According to DFT-r2SCAN, tetragonal CaTiNi$_2$ in P4/mmm has a resistivity from phonons at 300 K (in the basal plane) of 15.89 μΩ cm, a resistivity from phonons at 300 K (along c) of 36.61 μΩ cm, an electron-phonon coupling constant λ of 0.304 and an electrons' mean free path at 300 K of 6.618 nm.

According to DFT-r2SCAN, rhombohedral Ta$_2$TiWC$_3$ in R3m has a resistivity from phonons at 300 K (in the basal plane) of 101.3 μΩ cm, a resistivity from phonons at 300 K (along c) of 70.94 μΩ cm, an electron-phonon coupling constant λ of 0.980 and an electrons' mean free path at 300 K of 2.021 nm.

At the DFT-PBEsol level, BaAg2Ge2 in I4/mmm shows a resistivity from phonons at 300 K (in the basal plane) of 19.77 μΩ cm, a resistivity from phonons at 300 K (along c) of 9.952 μΩ cm, an electron-phonon coupling constant λ of 0.365 and an electrons' mean free path at 300 K of 10.26 nm.

According to DFT-r2SCAN, TaNb2Mo5 in I4/mmm has a resistivity from phonons at 300 K (in the basal plane) of 4.667 μΩ cm, a resistivity from phonons at 300 K (along c) of 4.713 μΩ cm, an electron-phonon coupling constant λ of 0.259 and an electrons' mean free path at 300 K of 17.74 nm.

At the DFT-PBEsol level, tetragonal TiMo$_5$ in P4/mmm shows a resistivity from phonons at 300 K (in the basal plane) of 5.453 μΩ cm, a resistivity from phonons at 300 K (along c) of 6.971 μΩ cm, an electron-phonon coupling constant λ of 0.244 and an electrons' mean free path at 300 K of 15.88 nm.

According to DFT-r2SCAN, tetragonal CaNiGe in P4/nmm has a resistivity from phonons at 300 K (in the basal plane) of 29.22 μΩ cm, a resistivity from phonons at 300 K (along c) of 69.70 μΩ cm, an electron-phonon coupling constant λ of 0.542 and an electrons' mean free path at 300 K of 4.064 nm.

According to DFT-r2SCAN, tetragonal Au$_6$Ag in P4/mmm has a resistivity from phonons at 300 K (in the basal plane) of 5.297 μΩ cm, a resistivity from phonons at 300 K (along c) of 5.997 μΩ cm, an electron-phonon coupling constant λ of 0.156 and an electrons' mean free path at 300 K of 32.63 nm.

At the DFT-r2SCAN level, tetragonal TiCu$_2$Al$_3$ in P4/mmm shows a resistivity from phonons at 300 K (in the basal plane) of 16.32 μΩ cm, a resistivity from phonons at 300 K (along c) of 17.40 μΩ cm, an electron-phonon coupling constant λ of 0.330 and an electrons' mean free path at 300 K of 8.459 nm.

According to DFT-r2SCAN, tetragonal TiAuAl$_2$ in P4/mmm has a resistivity from phonons at 300 K (in the basal plane) of 13.67 μΩ cm, a resistivity from phonons at 300 K (along c) of 11.23 μΩ cm, an electron-phonon coupling constant λ of 0.246 and an electrons' mean free path at 300 K of 11.00 nm.

According to DFT-r2SCAN, hexagonal CaNiZn$_4$ in P$\bar{6}$m2 (at the lattice parameters of CaNiCu$_4$) has a resistivity from phonons at 300 K (in the basal plane) of 15.89 μΩ cm, a resistivity from phonons at 300 K (along c) of 9.795 μΩ cm, an electron-phonon coupling constant λ of 0.409 and an electrons' mean free path at 300 K of 9.460 nm.

According to DFT-r2SCAN, tetragonal LuZr$_2$N$_3$ in I4/mmm has a resistivity from phonons at 300 K (in the basal plane) of 17.32 μΩ cm, a resistivity from phonons at 300 K (along c) of 25.87 μΩ cm, an electron-phonon coupling constant λ of 0.655 and an electrons' mean free path at 300 K of 5.731 nm.

At the DFT-PBEsol level, tetragonal CaRu$_2$SiGe in I4mm (at the lattice parameters of CaCo$_2$SiGe) shows a resistivity from phonons at 300 K (in the basal plane) of 17.66 μΩ cm, a resistivity from phonons at 300 K (along c) of 29.42 μΩ cm, an electron-phonon coupling constant λ of 0.410 and an electrons' mean free path at 300 K of 5.338 nm.

At the DFT-r2SCAN level, tetragonal ZnNiP in P4/nmm shows a resistivity from phonons at 300 K (in the basal plane) of 17.98 μΩ cm, a resistivity from phonons at 300 K (along c) of 26.92 μΩ cm, an electron-phonon coupling constant λ of 0.392 and an electrons' mean free path at 300 K of 6.024 nm.

At the DFT-r2SCAN level, Hf2ZnNi3Al2 in P-4m2 shows a resistivity from phonons at 300 K (in the basal plane) of 45.17 μΩ cm, a resistivity from phonons at 300 K (along c) of 47.44 μΩ cm, an electron-phonon coupling constant λ of 0.689 and an electrons' mean free path at 300 K of 3.423 nm.

At the DFT-r2SCAN level, ScSbS in P4/nmm shows a resistivity from phonons at 300 K (in the basal plane) of 10.08 μΩ cm, a resistivity from phonons at 300 K (along c) of 246.4 μΩ cm, an electron-phonon coupling constant λ of 0.339 and an electrons' mean free path at 300 K of 11.96 nm.

According to DFT-r2SCAN, tetragonal MoRh$_6$Ga in P4/mmm has a resistivity from phonons at 300 K (in the basal plane) of 14.33 μΩ cm, a resistivity from phonons at 300 K (along c) of 16.25 μΩ cm, an electron-phonon coupling constant λ of 0.350 and an electrons' mean free path at 300 K of 6.788 nm.

At the DFT-PBEsol level, trigonal PdTeSe in P3m1 shows a resistivity from phonons at 300 K (in the basal plane) of 18.27 μΩ cm, a resistivity from phonons at 300 K (along c) of 23.79 μΩ cm, an electron-phonon coupling constant λ of 0.488 and an electrons' mean free path at 300 K of 7.199 nm.

According to DFT-r2SCAN, tetragonal BePd$_2$ in I4/mmm has a resistivity from phonons at 300 K (in the basal plane) of 2.979 μΩ cm, a resistivity from phonons at 300 K (along c) of 4.846 μΩ cm, an electron-phonon coupling constant λ of 0.171 and an electrons' mean free path at 300 K of 28.54 nm.

According to DFT-r2SCAN, hexagonal BaGaSi in P$\bar{6}$m2 (remark: doubtful) has a resistivity from phonons at 300 K (in the basal plane) of 94.52 μΩ cm, a resistivity from phonons at 300 K (along c) of 418.6 μΩ cm, an electron-phonon coupling constant λ of 1.385 and an electrons' mean free path at 300 K of 1.815 nm.

At the DFT-PBEsol level, rocksalt HfN (uniaxial [111] strain of -0.8%) shows a resistivity from phonons at 300 K (in the basal plane) of 10.92 μΩ cm, a resistivity from phonons at 300 K (along c) of 11.00 μΩ cm, an electron-phonon coupling constant λ of 0.710 and an electrons' mean free path at 300 K of 6.107 nm. Experimentally, unstrained HfN (Fm-3m) has a resistivity of 33 μΩ cm (295 K, handbook value). Experimentally, unstrained HfN (fcc, Fm-3m) has a resistivity of 33 μΩ cm.

At the DFT-r2SCAN level, tetragonal W$_2$Mo in P4/mmm shows a resistivity from phonons at 300 K (in the basal plane) of 5.929 μΩ cm, a resistivity from phonons at 300 K (along c) of 5.942 μΩ cm, an electron-phonon coupling constant λ of 0.305 and an electrons' mean free path at 300 K of 15.18 nm.

At the DFT-r2SCAN level, tetragonal ZrZn$_2$Si in P4/mmm shows a resistivity from phonons at 300 K (in the basal plane) of 8.932 μΩ cm, a resistivity from phonons at 300 K (along c) of 12.95 μΩ cm, an electron-phonon coupling constant λ of 0.283 and an electrons' mean free path at 300 K of 14.31 nm.

At the DFT-r2SCAN level, tetragonal YCuNiGe$_2$ in I$\bar{4}$m2 shows a resistivity from phonons at 300 K (in the basal plane) of 16.34 μΩ cm, a resistivity from phonons at 300 K (along c) of 8.761 μΩ cm, an electron-phonon coupling constant λ of 0.309 and an electrons' mean free path at 300 K of 9.910 nm.

At the DFT-PBEsol level, hexagonal LaPtGe in P6$_3$/mmc (remark: doubtful) shows a resistivity from phonons at 300 K (in the basal plane) of 93.01 μΩ cm, a resistivity from phonons at 300 K (along c) of 140.9 μΩ cm, an electron-phonon coupling constant λ of 1.568 and an electrons' mean free path at 300 K of 1.302 nm. Experiment gives LaPtGe (tetragonal LaPtSi-type, ordered ternary variant of alpha-ThSi2, I41md) an electron–phonon coupling constant of 0.67 (by McMillan's formula, specific heat and Tc).